Task: estimate the WC result for Rb2CsRhF6 (space group Fm-3m).
Answer: calculated band gap 2.24 eV

Task: estimate the PET-OMAD-S (machine-learned potential) result for BaCaZn (space group I4mm).
Answer: formation energy -0.10 eV/atom

Q: What does DFT (PBEsol) give for TiIrZnAl (space group F-43m)?
A: The calculated smallest direct gap is 0.920 eV.

Q: What does r²SCAN+SOC give for BaPdCdGa (space group R3m) (-2% uniaxial strain along [0001])?
A: The volume is 26.2 Å³/atom.

Q: What does r2SCAN meta-GGA give for La2Ag3Si (space group Pmm2) (remark: doubtful: it relaxed to a cell whose proportions differ from the given one's by over 8%)?
A: The elastic Debye temperature is 172.3 K.

Q: What does DFT (PBEsol) give for CsLi2F3 (space group I4/mmm) (remark: without LO-TO splitting)?
A: The highest zone-center phonon is 427 cm-1.

Task: estimate the BEEF-vdW result for LaMo2Si2C (space group P4/mmm).
Answer: density of states within about 0.2 eV of the Fermi level 0.506 states/eV per atom

Q: What does PET-MAD-S 1.6 (machine-learned potential) give for In2AlP2As (space group P3m1) (-1.5% biaxial strain in the (0001) plane)?
A: The energy relative to the unstrained cell is 4.877 meV/atom and the mean in-plane stress, positive in tension is -2.164 GPa.

Task: estimate the r2SCAN meta-GGA result for cooperite (platinum(II) sulfide) (at p = 3 GPa).
Answer: change in volume -2.097 %

Task: estimate the GW (G₀W₀@r²SCAN) result for ZrSnO4 (space group Cmmm) (1 + 1 superlattice).
Answer: calculated band gap 4.07 eV

Task: estimate the DFT (PBEsol) result for Li2AgAuHfS4 (space group I222).
Answer: calculated band gap 1.37 eV

When YNbO4 (C2/c) at ambient pressure is measured, the band gap is 4.4 eV (transmittance).
Q: What does HSE06 hybrid DFT give for YNbO4 (space group P2/c) (at 2.5 GPa)?
A: The calculated smallest direct gap is 5.346 eV.

Q: What does r²SCAN+rVV10 give for BaSrLi (space group I4mm)?
A: The density of states within about 0.2 eV of the Fermi level is 1.287 states/eV per atom.

As measured, BiSI (Pnma) has an optical gap of 1.58 eV (light polarised E perpendicular to c).
Task: estimate the DFT-LDA result for BiSI (space group P3m1).
Answer: calculated band gap 1.80 eV

Task: estimate the DFT-LDA result for Zn2Si2P2SbAs (space group C2).
Answer: longitudinal speed of sound in a polycrystal 5.707 km/s, transverse speed of sound in a polycrystal 3.284 km/s and elastic Debye temperature 395.1 K

Task: estimate the r2SCAN meta-GGA result for Cd2Mg2SSe3 (space group Amm2).
Answer: volume 26.6 Å³/atom

Q: What does HSE06 hybrid DFT give for Ba2SrMn2O8 (space group R-3m) ((0001) biaxial strain, ε = -0.75%)?
A: The lattice constant a is 5.643 Å, the lattice constant c is 21.17 Å, the density is 5.121 g/cm³, the mean distance to the nearest neighbour is 1.877 Å, the shortest distance from Ba to its first shell of neighbours is 2.531 Å and the longest distance from Ba to its first shell of neighbours is 2.893 Å.

Q: What does r2SCAN meta-GGA give for Cs2Li4Br5Cl (space group I-42m) (at p = 0.5 GPa)?
A: The lowest optical phonon at the zone centre (negative if imaginary) is 50.33 cm⁻¹.

Task: estimate the r2SCAN meta-GGA result for ordered Ga0.5Al0.5N (space group R-3m) (at p = 9 GPa).
Answer: calculated band gap 2.90 eV

Measurements on InP (F-43m) find a bulk modulus of 71 GPa (from measured elastic constants).
Task: estimate the r2SCAN meta-GGA result for indium phosphide (InP) (space group Cmc2_1).
Answer: bulk modulus 68 GPa

Q: What does r2SCAN meta-GGA give for Rb2CaCl2I2 (space group I4/mmm) ((001) biaxial strain, ε = +2%)?
A: The energy relative to the unstrained cell is 4.426 meV/atom and the mean in-plane stress, positive in tension is 0.877 GPa.

Task: estimate the DFT (PBEsol) result for In5Ga3N8 (space group Cm).
Answer: volume 13.8 Å³/atom

Task: estimate the optB88-vdW result for Cs2H2SSe (space group Pm) (remark: doubtful: it relaxed to a cell whose proportions differ from the given one's by over 8%).
Answer: electron effective mass 0.35 m_e

Task: estimate the optB86b-vdW result for InS3 (space group P1) (remark: doubtful: it includes the strain energy of another functional's geometry).
Answer: formation energy -0.38 eV/atom